DFT results

When chalcopyrite MgGeP₂ ((100) biaxial strain, ε = -1%) is calculated with LDA, the cell volume per atom is 21.3 Å3/atom.

We ran HISS+SOC on triclinic Ge₃C₅ [P1, no. 1] and found that its cell volume per atom is 11.4 Å3/atom.

When Sc2Sb [P4/nmm] is calculated with BEEF-vdW, the cell volume per atom is 23.4 Å3/atom. As measured, it has a volume of 23.09 Å³/atom (293 K, diffraction).

We ran HSE on rhombohedral KErS₂ [R3̄m, no. 166] (remark: not the ground state) and found that its cell volume per atom is 25.6 Å3/atom. In experiments on it, the volume is 25.17 Å³/atom (296 K, diffraction).

When tetragonal MoRuAg [I4mm, no. 107] is calculated with HSE, the cell volume per atom is 15.7 Å3/atom.

When tetragonal V₃S₂ [I4/mmm, no. 139] is calculated with HSE06+D3(BJ), the cell volume per atom is 12.7 Å3/atom.

We ran r²SCAN on monoclinic Cu₂CdSiS₂Se₂ [C2, no. 5] and found that its cell volume per atom is 20.7 Å3/atom.

When Zr₂InN MAX phase (ε_[0001] = +1.5%, uniaxial) is calculated with r²SCAN, the cell volume per atom is 17.6 Å3/atom.

When tetragonal CuBiOTe [P4/nmm, no. 129] is calculated with HSE, the cell volume per atom is 19.5 Å3/atom.

We ran GGA-PBEsol on orthorhombic Cr₂InGaO₈ [Imm2, no. 44] and found that its cell volume per atom is 10.3 Å3/atom.

We ran SevenNet-l3i5 (machine-learned potential) on AuCuIn2Se4 [I-4] and found that its cell volume per atom is 27.2 Å3/atom.

When CuGaSTe [I212121] is calculated with GGA-PBEsol, the cell volume per atom is 22.3 Å3/atom.

When TaGe [I41md] is calculated with r²SCAN, the cell volume per atom is 17.8 Å3/atom.

When Ti2TaAu [Ama2] is calculated with PET-OMAD-S (machine-learned potential), the cell volume per atom is 16.4 Å3/atom.

When cubic Nb₃Bi [Pm3̄n, no. 223] is calculated with rev-vdW-DF2, the cell volume per atom is 19.4 Å3/atom.

We ran MACE-MPA-0 (machine-learned potential) on orthorhombic CsCoS₂ [Immm, no. 71] (ε_[001] = -2.4%, uniaxial) (remark: doubtful: it relaxed to a cell whose proportions differ from the given one's by over 8%) and found that its cell volume per atom is 27.7 Å3/atom.